In experiments on unstrained Sr2NiTeO6 (C2/m), the band gap is 3.71 eV (powder, 298 K, diffuse reflectance). According to HSE06, Sr2NiTeO6 (I4/m) (+1% uniaxial strain along [001]) (remark: not the ground state) has a theoretical band gap of 3.6 eV. At the MACE-MPA-0+D3(BJ) (machine-learned potential) level, TiZrO4 (titanium zirconium oxide) (Cmmm) shows a volume of 12 Å³ per atom. According to PET-OMAD-S (machine-learned potential), the Ti-Ta-Ru compound Ti2TaRu3 (P4/mmm) has a volume of 15 Å³ per atom. At the revPBE+D3(BJ) level, Cs2FI (R-3m) shows a hole mass (harmonic mean over directions) of 1.535 m_e. According to PBEsol, ScAl3O6 (scandium aluminum oxide) (P-3m1) (-1% biaxial strain in the (0001) plane) (remark: without LO-TO splitting) has a top optical phonon of 761 cm⁻¹. At the optB88-vdW level, CaTi4S8 (calcium titanium sulfide) (R-3m) shows a density of states within about 0.4 eV of the Fermi level of 0.478 states/eV per atom. In the lab, unstrained Si (Fd-3m) shows a highest zone-centre phonon of 520 cm⁻¹ (Raman scattering). At the PET-MAD-S 1.6 (machine-learned potential) level, R8 Si (R-3) (+2% biaxial strain in the (0001) plane, other dimensions held) (remark: without LO-TO splitting) shows a top optical phonon of 447 cm⁻¹. According to PBE+D3(BJ), WTiS3Se (P3m1) has an energy of formation of -1.0 eV per atom. As measured, InRh (Pm-3m) has a volume of 16.32 Å³/atom (diffraction). At the revPBE level, CsCl-type InRh shows a volume of 17 Å³ per atom. At the PBE+U level, Mg2YNbO6 (magnesium yttrium niobium oxide) (Cc) shows a theoretical band gap of 3.5 eV. According to PET-OMat-S (machine-learned potential), L10 CuNi has a volume of 11 Å³ per atom. According to Tersoff (force field), CSi3 (P-4m2) (at 9 GPa) has a volume of 14 Å³ per atom. According to r²SCAN, ScIn2GaO6 (R3) (remark: doubtful) has a hole mass (harmonic mean over directions) of 1.673 m_e. According to SevenNet-l3i5 (machine-learned potential), AlV3O6 (aluminum vanadium oxide) (Pm) (remark: doubtful: it relaxed to a cell whose proportions differ from the given one's by over 8%) has a lowest optical phonon at the zone centre (negative if imaginary) of 71.05 cm⁻¹. According to PBE, SnNiP2O8 (C2/m) (remark: doubtful) has a hole mass (harmonic mean over directions) of 7.369 m_e. According to r²SCAN, Bi2NiSiO6 (R3) has a net moment of 0.2 μB per atom. Measurements on Ge (Fd-3m) find a highest zone-centre phonon of 300 cm⁻¹ (at room temperature, by Raman spectroscopy, on intrinsic Ge). At the MS2 level, germanium (Ge) (remark: without LO-TO splitting) shows a top optical phonon of 302 cm⁻¹. At the PBEsol level, TaVC2 (tantalum vanadium carbide) (R-3m) shows a resistivity times mean free path, ρλ (in the basal plane) of 8.527 10⁻¹⁶ Ω m² and a resistivity times mean free path, ρλ (along c) of 11.55 10⁻¹⁶ Ω m². At the PBE+U level, the Eu-Co-Al compound EuCoAl (Pnma) shows a net moment of 2.3 μB per atom. According to GW (G0W0 from PBE), Al2InP2As (P3m1) has a theoretical smallest direct gap of 2.426 eV. At the PBE+U level, La4MnFe3O12 (lanthanum manganese iron oxide) (P-1) shows a largest spin moment on one atom of 4.220 μB. At the PBEsol level, Ti2SiGeO8 (Imm2) shows a mean electron mass of 1.17 electron masses. According to SCAN, CrCS (Pmn21) (-0.8% biaxial strain in the (001) plane) has a volume of 11 Å³ per atom. According to revPBE, vanadium pentoxide (V2O5) (I4/mmm) has a density of states within about 0.2 eV of the Fermi level of 0.322 states/eV per atom.